Experiment gives SnSb2Te4 (R-3m) a thermal conductivity of 0.56 W/(m K) (320 K, less the electrons' part). Boltzmann equation in the hybrid HSE06+D3 predicts that SnSb2Te4 (R-3m) (temperature: 300) (remark: k-mesh untested) has a mean lattice thermal conductivity at 300 K by the Boltzmann equation in HSE06 of 1.83 W/(m K), a lattice thermal conductivity in its worst direction at 300 K by the Boltzmann equation in HSE06 of 1.409 W/(m K) and a ratio of the best direction's lattice thermal conductivity to the worst's at 300 K by the Boltzmann equation in HSE06 of 1.44.

Boltzmann equation in r2SCAN gives BaSe2S (P21) (temperature: 300) a mean lattice thermal conductivity at 300 K by the Boltzmann equation in r2SCAN of 1.28 W/(m K), a lattice thermal conductivity in its worst direction at 300 K by the Boltzmann equation in r2SCAN of 1.21 W/(m K), a ratio of the best direction's lattice thermal conductivity to the worst's at 300 K by the Boltzmann equation in r2SCAN of 1.09, a mean width of the phonons, as a share of their frequency, at 300 K by the Boltzmann equation in r2SCAN of 3.36 % and a share of the lattice thermal conductivity that is tunnelling between modes at 300 K by the Boltzmann equation in r2SCAN of 7.18 %.

AMSET without the carriers' screening of phonons (r2SCAN's bands fitted to HSE06's, with spin-orbit coupling) predicts that MgZn2Se3 (Cmc21) (temperature: 900, bands: hse06, carriers: electrons, doping: 19) has a Seebeck coefficient with 10¹⁹ electrons per cm³ at 900 K by AMSET of -219 μV/K, a peak power factor with electrons at 900 K by AMSET of 4.6 μW/(cm K²), a peak power factor with electrons at 900 K by AMSET along the best axis of 5.0 μW/(cm K²), a ratio of the best axis's peak power factor with electrons at 900 K by AMSET to the worst axis's at that doping of 1.1 and a peak figure of merit with electrons at 900 K for an assumed lattice of 0.32.

r2SCAN meta-GGA predicts that a (01-12)-oriented surface of NiTiF6 (nickel titanium fluoride) (R-3) has a surface energy of 0.44 J/m².

DFT (PBEsol) gives AgAs3 (silver arsenide) (R-3m) a resistivity at 300 K of 20.5 μΩ cm.

r2SCAN meta-GGA gives LiMnTiO4 (lithium manganese titanium oxide) (P4322) a density of 3.93 g/cm³, an energy above competing phases of 24 meV/atom and a cohesive energy of 5.65 eV/atom.

r2SCAN meta-GGA gives a (111)-oriented surface of Rb2AlH2F3 (Cmmm) a surface energy of 0.29 J/m².

r2SCAN meta-GGA predicts that Ba(N3)2 (P21/m) has a shear modulus of 12 GPa and a Young's modulus of 34 GPa.